Computed values

HSE06 predicts that vacancy-ordered double perovskite Cl$_{6}$Cs$_{2}$Pt in Fm$\bar{3}$m, no. 225 (under uniaxial strain of +1.6% in the [110] direction) has a theoretical band gap of 3.5 eV. Experimentally, unstrained Cl6Cs2Pt (Fm-3m) has an optical gap of 2.16 eV (powder). BLYP gives CrN$_{4}$NbTi$_{2}$ in C2/m, no. 12 a theoretical band gap of 0.0 eV. N12 predicts that BaAs2O6 in C2/c has a theoretical band gap of 3.2 eV. B1WC gives Mg$_{2}$S$_{4}$Sn in I$\bar{4}$2m, no. 121 (biaxially strained by +2.4% in the (100) plane) a theoretical band gap of 3.6 eV. In experiments on unstrained Mg2S4Sn (orthorhombic, Pnma), the band gap is 2.05 eV (approximate). r2SCAN+D3(BJ)-ATM predicts that NbTe$_{2}$ in P$\bar{6}$m2, no. 187 (under uniaxial strain of -3% in the [1$\bar{1}$00] direction) has a theoretical band gap of 0.0 eV. Measurements on unstrained NbTe2 (C2/m) find a band gap of 0 eV (a metal, no gap). PBEsol predicts that Pb$_{2}$S$_{3}$Sn in Pmmn, no. 59 has a theoretical band gap of 0.0 eV. HSE06 predicts that antiperovskite Ca3SnO in Pm-3m has a theoretical band gap of 0.4 eV. LDA gives Sc3IrZn2 in I4/mmm (I4/mmm order with 67% unlike pairs) a theoretical band gap of 0.0 eV. PBEsol+DMFT gives Co$_{7}$Ti in P$\bar{6}$m2, no. 187 (biaxially strained by +0.75% in the (0001) plane) a theoretical band gap of 0.0 eV. HSE06 gives Ni3N in P6322 (+1% uniaxial strain along [1-100], other dimensions held) a theoretical band gap of 0.0 eV. LDA predicts that BeO in P4$_{2}$/mnm, no. 136 (biaxially strained by +2% in the (100) plane) has a theoretical band gap of 6.9 eV. Experiment gives unstrained BeO (wurtzite, P63mc) a band gap of 10.5 eV (approximate value). HSE06 gives W2Pb2S5Se3 in P3m1 (at 1.5 GPa) a theoretical band gap of 0.0 eV. HSE06 predicts that HfMo$_{4}$O$_{16}$Zr in C2, no. 5 (biaxially strained by +0.5% in the (001) plane) has a theoretical band gap of 4.3 eV. M06-2X predicts that Hf$_{4}$N$_{4}$O$_{6}$TiZr in Cm, no. 8 (external pressure of 4 GPa) has a theoretical band gap of 6.4 eV. r2SCAN-L gives As$_{2}$La$_{2}$Ni$_{2}$SiSn in P4mm, no. 99 (biaxially strained by +1% in the (001) plane) a theoretical band gap of 0.0 eV. GW (G₀W₀@r2SCAN) gives HfTi2S6 in P-31m a theoretical band gap of 1.2 eV. HSE06 gives WMo5N3 in P3m1 (+3% biaxial strain in the (0001) plane, other dimensions held) a theoretical band gap of 0.0 eV. MVS predicts that IOSc in Pmmn, no. 59 has a theoretical band gap of 2.5 eV. WC gives AgAu2PSe4 in I-42m a theoretical band gap of 0.0 eV. HSE06 gives Ag$_{4}$BiCs$_{4}$Sb$_{3}$Tl$_{4}$ in R3m, no. 160 a theoretical band gap of 0.3 eV. HSEsol predicts that MnTe in P6$_{3}$/mmc, no. 194 (remark: not the ground state) has a theoretical band gap of 0.0 eV. Experiment gives MnTe (P63/mmc) a band gap of 1.3 eV (roughly, an indirect gap, at liquid-helium temperature, on a bulk sample). r2SCAN gives CsLiTeBr4Cl2 in C2 (at 8 GPa) a theoretical band gap of 2.2 eV. HSE06+D3 gives AuBrS$_{2}$ in C222$_{1}$, no. 20 a theoretical band gap of 1.7 eV. rVV10 predicts that TiPtS2Se2 in P-3m1 (-2.25% biaxial strain in the (11-20) plane) has a theoretical band gap of 0.0 eV.